DFT results

crystal, space group, case, theory, result, measured
Nb4VCrC2N4, Cm, -, HSE06, DOS within ~0.4 eV of E_F 0.260 states/eV per atom, -
YSc2AlN4, Cmmm, -, rSCAN, V/N 11.4 Å^3/atom, -
MgZr2Rh, P4mm, at 6 GPa, PBEsol, V/N 18.1 Å^3/atom, -
As2Se3, Pnma, -, HSE06, calculated E_gap 1.26 eV, As2Se3 (amorphous): optical gap = 1.8 eV (approximate)
ZnMgSc2, P4/mmm, -, PBEsol, ρλ perpendicular to the c-axis 19.52 10⁻¹⁶ Ω m²; out-of-plane (c-axis) ρλ product 10.81 10⁻¹⁶ Ω m²; Poisson's ratio (Hill) 0.272; isotropic aggregate V_P 5.350 km s⁻¹; polycrystalline shear wave velocity 2.995 km s⁻¹; Debye characteristic temperature from elastic data 363.2 K, -
TaK2RbSe4, I-42m, -, PBEsol, mean high-frequency relative permittivity 3.824; orientationally averaged refractive index in the long-wavelength limit 1.956; signed birefringence (n_ε − n_ω) -0.028, -
Al3Sr2, Fdd2, -, optB86b-vdW, DOS within ~0.2 eV of E_F 0.594 states/eV per atom, -
ScB4N5, I-4m2, -, r2SCAN, V/N 7.2 Å^3/atom, -
SbGa3N3As, P3m1, -, HSE06, calculated E_gap 0.00 eV, -
Ga7InSb8, R3m, -, PET-OMat-S+D3(BJ) (machine-learned potential), "lowest optical-branch frequency at the BZ center (negative for an imaginary mode) 21.74 cm-1; lattice thermal conductivity at room temperature, averaged over x, y and z 6.783 W/mK; κ_L (⊥ c, 300 K) 7.610 W/mK; c-axis κ_lat at room temperature 5.128 W/mK; average κ_L at room temperature (isotopically pure) 6.861 W/mK", "Ga0.875In0.125Sb (alloy, F-43m): thermal conductivity = 0.08 W/(cm K) (polycrystal, 300 K)"
Pd2Ge, I4/mmm, -, HSE12s, calculated E_gap 0.00 eV, -
L12 Pd3Fe, -, 10 GPa, rev-vdW-DF2, DOS within ~0.2 eV of E_F 1.026 states/eV per atom; Fermi velocity averaged over the Fermi surface 2.809 10⁵ m/s; spin polarisation near the Fermi level -53.61 %; maximum atom-resolved spin moment 3.187 μB, "Pd3Fe (ordered AuCu3 type, Pm-3m) at ambient pressure: ordered moment = 2.73 μB (for Fe)"